First-principles data

Mg2Zn3O5 (R3m, no. 160), -2.4% biaxial strain in the (0001) plane by rigid-ion Morse (force field) => volume 11.5 Å³ per atom
SnSiSSe3 (P3m1) by PBE+D3(BJ) => volume 22.4 Å³ per atom
MoReS2Te2 (P3m1, no. 156), +0.8% uniaxial strain along [0001] by PBE+D3(BJ) => volume 20.1 Å³ per atom
CuCo2Ni (P4/mmm, no. 123) by optB88-vdW => volume 11.2 Å³ per atom
InGa5NAs5 (P3m1, no. 156) by PET-OMAD-S (machine-learned potential) => volume 21.6 Å³ per atom
B2 AlRh (Pm-3m, no. 221) by DFT (LDA) => volume 12.9 Å³ per atom
BaHfO2S (P4/mmm, no. 123), at 3 GPa by DFT (LDA) => volume 16.9 Å³ per atom
ScInO3 (C2/m, no. 12) by DFT-PBEsol => volume 12.5 Å³ per atom
Sc5In2N7 (C2/m, no. 12), -0.8% biaxial strain in the (010) plane by SevenNet-0 (machine-learned potential) => volume 11.7 Å³ per atom
Ti4AlInN2 (P-6m2, no. 187) by DFT-r2SCAN => volume 13.7 Å³ per atom
La3AlO6 (R-3, no. 148) by SevenNet-0 (machine-learned potential) => volume 15.5 Å³ per atom
orthorhombic SnS (Pnma, no. 62) by r2SCAN+rVV10 => volume 24.6 Å³ per atom; vs experimental value: volume 24.54 Å³/atom (diffraction)
Pt4TiSi3 (Pm, no. 6) by DFT-PBEsol => volume 15.4 Å³ per atom
VI2 (P-3m1, no. 164) by PET-OMat-S+D3(BJ) (machine-learned potential) => volume 30.6 Å³ per atom
Bi2O2BrI (P4mm, no. 99) by MACE-MPA-0+D3(BJ) (machine-learned potential) => volume 22.0 Å³ per atom
Ga4Sb3Bi (Pm, no. 6) by PET-OMat-S+D3(BJ) (machine-learned potential) => volume 29.6 Å³ per atom
NaCl-type LaAs by DFT-PBE => volume 29.7 Å³ per atom; vs experimental value: volume 28.72 Å³/atom (diffraction)
YTaO4 (P-4m2, no. 115) by DFT-PBEsol => volume 11.2 Å³ per atom; vs experimental value: YTaO4 (P2/c): volume 12.22 Å³/atom (diffraction)
GeSiS4 (I-4), -1.5% uniaxial strain along [001] by PBE+D3 => volume 23.1 Å³ per atom
fcc Cu, at 10 GPa by GFN1-xTB (tight binding) => volume 12.6 Å³ per atom; vs experimental value: Cu (Fm-3m) at ambient pressure: volume 11.49 Å³/atom (180 K, diffraction)
SrSnBi2 (I4/mmm, no. 139), -0.8% uniaxial strain along [110] by BLYP (remark: doubtful: it relaxed to a cell whose proportions differ from the given one's by over 8%) => volume 37.6 Å³ per atom
Li2HCl (R-3m) by DFT-PBEsol => volume 12.7 Å³ per atom
GeSi5 (Imm2, no. 44), at 4 GPa by DFT (LDA) => volume 19.1 Å³ per atom
Cd3B2Ge3C2 (P-6m2) by DFT-PBE => volume 16.0 Å³ per atom
SnGeSi14 (P-42m, no. 111), -4.5% uniaxial strain along [100] by DFT-PBEsol => volume 20.6 Å³ per atom
Pb2SeTe (R-3m, no. 166) by DFT-PBEsol => volume 30.8 Å³ per atom
SrCaZrRuO6 (Pmmm, no. 47) by SevenNet-0 (machine-learned potential) => volume 13.5 Å³ per atom
InAlS3 (R3c, no. 161) by DFT-PBE => volume 19.9 Å³ per atom
Pb4Zn2SeTe5 (Pm, no. 6) by PET-OMat-S (machine-learned potential) => volume 34.5 Å³ per atom
In4PAs3 (R3m, no. 160), at 1 GPa by GFN1-xTB (tight binding) => volume 27.2 Å³ per atom
Li2CuS2 (P-4m2), P-4m2 order with 33% unlike pairs by DFT-PBE => volume 16.6 Å³ per atom
LuFe4Al8 (I4/mmm, no. 139), at 4 GPa by DFT-PBEsol => volume 13.6 Å³ per atom; vs experimental value: LuFe4Al8 (I4/mmm) at ambient pressure: volume 14.77 Å³/atom (diffraction)